| compound | symmetry | method | remark | result | measured |
|---|---|---|---|---|---|
| CaTiN2 | P4/nmm | rev-vdW-DF2 | - | cell volume per atom 13.4 Å³/atom | CaTiN2 (Pmmn): volume = 13.41 Å³/atom (293 K, diffraction) |
| wülfingite (ZnO₂H₂) | - | DFT (PBE) | - | formation energy from the elements -1.20 eV atom⁻¹ | formation enthalpy = -152.74 kcal/mol, or -1.3247 eV/atom (ε, 298 K) |
| CrCs₂Cl₄ | Cmce, #64 | r2SCAN+rVV10 | the magnetic order is undecided | net spin moment 0.57 μ_B/atom | - |
| BiSn₇Pd₄ | C2/c, #15 | r2SCAN meta-GGA | - | K0 89 GPa | - |
| Ru₃ZrB₂ | P6/mmm, #191 | r2SCAN meta-GGA | the magnetic order is undecided | net spin moment 0.00 μ_B/atom | - |
| PdNiGe | P6̄2m, #189 | r2SCAN meta-GGA | the crystal is unstable | energy released upon reaction with solid S 0.61 eV atom⁻¹ | - |
| Ca3Ti2Ir2O12 | Pm | r2SCAN+rVV10 | - | formation energy from the elements -2.47 eV atom⁻¹ | - |
| Ac₂S₃ | Pnma, #62 | r2SCAN+rVV10 | - | cell volume per atom 27.7 Å³/atom | - |